Computed values

PbGeO2 (Cmc21) by rev-vdW-DF2 -> volume 17 Å³ per atom
palladium ditelluride (Pa-3) by SevenNet-0 (machine-learned potential) -> volume 25 Å³ per atom; vs measured: PdTe2 (P-3m1): volume 23.90 Å³/atom (113 K, diffraction)
CdMg2Sb2 (P-3m1) by WC -> volume 26 Å³ per atom
WZ aluminium arsenide by GFN1-xTB (tight binding) -> volume 22 Å³ per atom; vs measured: AlAs (F-43m): volume 22.67 Å³/atom (diffraction)
TiTaN2 (P3m1) by r2SCAN -> volume 13 Å³ per atom
Ir11Ni (P-6m2) by PET-OMat-S (machine-learned potential) -> volume 14 Å³ per atom
trigonal potassium fluorogermanate by LDA -> volume 13 Å³ per atom; vs measured: volume 14.13 Å³/atom (diffraction)
ZnCdTe2 (P3m1) by PET-OMat-S (machine-learned potential) -> volume 33 Å³ per atom
AgCuAs2S2 (Pmn21) by PET-OMat-S (machine-learned potential) -> volume 22 Å³ per atom
Zr2AgC (P63/mmc) by PBEsol -> volume 17 Å³ per atom
cubic K2Sn2O3, +1.6% biaxial strain in the (111) plane by PET-MAD-S 1.6 (machine-learned potential) -> volume 21 Å³ per atom; vs measured: unstrained K2Sn2O3 (R-3m): volume 21.28 Å³/atom (diffraction)
CsCl-type TmCd (Pm-3m) by LDA -> volume 24 Å³ per atom; vs measured: volume 24.21 Å³/atom (diffraction)
Fe3CoB2 (Fmm2), +1.6% biaxial strain in the (010) plane by LDA -> volume 8 Å³ per atom
VMoC (I-4m2) by PBE -> volume 12 Å³ per atom
InSc2GaN4 (I-4m2) by PBE -> volume 12 Å³ per atom
K3As5O9 (P31m) by SevenNet-l3i5 (machine-learned potential) -> volume 21 Å³ per atom
Sr2ZrSnO6 (P4/mmm), at 4 GPa by LDA -> volume 13 Å³ per atom
Be2Hf2AlSb (P-6m2), -0.8% biaxial strain in the (0001) plane by PET-OMAD-S (machine-learned potential) -> volume 16 Å³ per atom
HfSiO4 (Cmmm), at 6 GPa by MACE-MPA-0 (machine-learned potential) -> volume 10 Å³ per atom; vs measured: HfSiO4 (I41/amd) at ambient pressure: volume 10.73 Å³/atom (diffraction)
Hg4Se3S (P-43m), +2.4% biaxial strain in the (001) plane by PBE+D3(BJ) -> volume 29 Å³ per atom
WMo3Se8 (Pmm2) by rev-vdW-DF2 -> volume 21 Å³ per atom
HfZr3TiN5 (Cm) by PBEsol -> volume 11 Å³ per atom
platinum (Im-3m) by PET-MAD-S 1.6 (machine-learned potential) -> volume 16 Å³ per atom; vs measured: Pt (Fm-3m): volume 15.09 Å³/atom (diffraction)
monoclinic hafnium dioxide by MACE-MPA-0+D3(BJ) (machine-learned potential) -> volume 12 Å³ per atom; vs measured: volume 11.53 Å³/atom (diffraction)